DFT results

Compound & Space group & System & Method & Remark & Result & observed \\
\hline
orthorhombic CoTe$_{2}$ & - & - & r²SCAN & - & volumetric mass density 7.77 g cm⁻³; E$_{compound}$ − E$_{competing}$ phases -34 meV atom⁻¹; E$_{coh}$ 3.26 eV atom⁻¹; total DOS at the Fermi energy 0.25 per eV per atom & density 8 g/cm³ (marcasite, from X-ray cell), cohesive energy 3.1 eV per atom (marcasite, atomization enthalpy at 298 K, emf cell) \\
As$_{2}$Te$_{2}$Se & R$\bar{3}$m & - & the Wannier-Mott model (on r2SCAN's masses and permittivity) & by the Wannier-Mott model & calculated excitonic binding energy entering the optical bandgap 0.00 eV & - \\
Ag2BeSiS4 & I-4 & Na(i) defect & r2SCAN, against HSE06's band edges & - & donor ionization energy 0.69 eV; acceptor level position above E$_{v}$ 2.69 eV; ionisation energy of the defect's deepest level with respect to the closer band edge 0.69 eV & - \\
Ba3Y4O9 & R32 & - & HSE & - & calculated band gap 4.79 eV & Ba3Y4O9 (R3): band gap 5.59 eV (powder, diffuse reflectance) \\
Nd$_{5}$Si$_{3}$C(0001) & P6$_{3}$/mcm & - & r²SCAN & - & E$_{surf}$ 0.78 J/m² & - \\
Y2Rh8Ge12N & Cmm2 & no spin & r²SCAN & - & volumetric mass density 7.98 g cm⁻³; E$_{coh}$ 4.98 eV atom⁻¹; total DOS at the Fermi energy 0.374 per eV per atom & - \\
GaSb$_{7}$P$_{8}$O$_{32}$ & Cm & - & rev-vdW-DF2 & - & magnetic moment per atom 0.00 μB per atom & - \\
Zr$_{5}$O$_{2}$N & C2/c & He$_\text{i}$ & r²SCAN & - & E$_{bind}$ (single He interstitial) -2.65 eV; excess volume of the cell with one added He atom over the pristine cell 5.0 Å^3; Δμ$_{tot}$ of the cell upon incorporation of a single He atom 0.00 Bohr magnetons & - \\
Nb$_{2}$SmN$_{4}$ & Pnma & - & r²SCAN & - & formation energy -1.35 eV atom⁻¹ & - \\
ZnSbO$_{2}$Cl & P2$_{1}$/m & - & r2SCAN+rVV10 & - & energy separation to the next conduction band at the CBM 0.93 eV; minimum energy spacing between the highest and second-highest valence bands near the band edge 0.64 eV; effective hole mass m$_{h}$* along the direction of smallest mass 0.73 m_0; maximum eigenvalue of the hole effective-mass tensor 4.64 m_0; energy separation between the VBM and the opposite-spin valence band edge 0.00 eV; energy separation to the next band at the valence band maximum 0.92 eV & - \\
In5As3Se3 & Cm & (13-3) surface & r²SCAN & - & E$_{surf}$ 0.56 J/m² & - \\
InBi$_{3}$O$_{6}$ & R$\bar{3}$ & - & HSE & - & calculated direct band gap 3.52 eV; calculated E$_{g}$^SOC 3.23 eV; volumetric mass density 8.34 g cm⁻³; E$_{compound}$ − E$_{competing}$ phases 61 meV atom⁻¹ & - \\
CeIrSiN & P4/nmm & - & r²SCAN & - & cell volume per atom 16.1 Å3/atom & - \\
CuAu-type IrNb & - & - & r2SCAN+rVV10 & - & G 114 GPa; Young's modulus E 301 GPa & Young's modulus 268 GPa (L1_0) \\
NiCr$_{3}$ & Cmmm & - & r²SCAN & - & magnetic moment per atom 0.00 μB per atom & - \\
Ni2In9 & P6/mmm & - & r2SCAN+rVV10 & - & calculated band gap 0.00 eV & - \\
galena (PbS) & Fm$\bar{3}$m & - & HSE & - & calculated direct band gap 0.88 eV; calculated E$_{g}$^SOC 0.37 eV & smallest direct gap 0.41 eV (rocksalt, 300 K), band gap 0.4 eV (bulk) \\
SrLiN & Pnma & - & HSE & - & calculated band gap 1.63 eV & - \\
LaYO$_{4}$ & Cm & - & r²SCAN & - & magnetic moment per atom 0.00 μB per atom & - \\
CdBaSe$_{2}$ & Pnma & neutral v$_\text{Cd}$, Cd-rich conditions & r2SCAN+rVV10 & - & ΔE$_{f}$ 2.72 eV & - \\
Zr$_{3}$Y$_{2}$Ge$_{4}$ & Pnma & - & r²SCAN & - & formation energy -0.97 eV atom⁻¹ & - \\
tetragonal perovskite TiSnO3 & P4mm & - & r²SCAN & - & volumetric mass density 5.37 g cm⁻³; E$_{coh}$ 5.76 eV atom⁻¹ & - \\
Heusler GaTiCo$_{2}$ & - & - & r²SCAN & - & magnetic moment per atom 0.00 μB per atom & saturation moment per atom 0.205 μB (L2_1) \\
NiLa$_{2}$O$_{4}$ & I4/mmm & without spin polarization & r²SCAN & - & volumetric mass density 6.73 g cm⁻³; E$_{coh}$ 6.29 eV atom⁻¹; total DOS at the Fermi energy 0.517 per eV per atom & NiLa2O4 (Fmmm): density 7.02 g/cm³ (powder, 298 K, from literature cell parameters, X-ray density) \\
Fe$_{6}$MnGe & Fm$\bar{3}$m & - & r²SCAN & - & formation energy 0.03 eV atom⁻¹ & - \\
Bi2Se3 & R-3m & Cl on Se's site & a hydrogen-like model (on r2SCAN+rVV10's band mass) & a hydrogen-like estimate & donor level below the CBM (HSE06) 0.00 eV; deepest defect level from the nearest band edge (HSE06) 0.00 eV & - \\
AlIrV$_{6}$(110) & Pm$\bar{3}$ & - & r²SCAN & - & E$_{surf}$ 3.11 J/m² & - \\
Al$_{7}$Cu$_{4}$TmO$_{16}$ & P2/m & - & r2SCAN+U & 4f moments left out & magnetic moment per atom 0.00 μB per atom & - \\
Li4TaO5 & I4/m & - & r²SCAN & - & maximum local magnetic moment 0.24 Bohr magnetons; J$_{s}$ 0.13 T; absolute spin polarisation at the Fermi level 100 %; lowest energy among non-FM spin configurations, referenced to FM 8 meV per magnetic atom & - \\
GaMg$_{2}$PN$_{4}$(010) & Pc & against: CdTe & band alignment in G0W0 (on r2SCAN's bands) & - & G0W0 ionization potential 6.56 eV; electron affinity from one-shot GW 1.08 eV; G0W0 conduction band offset relative to CdTe for the most stable surface 3.41 eV; VBO for holes coming from CdTe (G₀W₀, most stable face) 0.26 eV; limiting band-offset barrier for carriers from CdTe (G₀W₀) 0.26 eV & - \\
Ga$_{9}$Ru$_{3}$La$_{2}$(001) & Cmcm & - & r²SCAN & - & E$_{surf}$ 1.27 J/m² & - \\
AlGaMgO$_{4}$ & P4$_{1}$22 & - & DD-RSH-CAM with spin-orbit coupling & - & calculated bandgap difference (lowest direct − fundamental, DD-RSH-CAM) 0.00 eV & - \\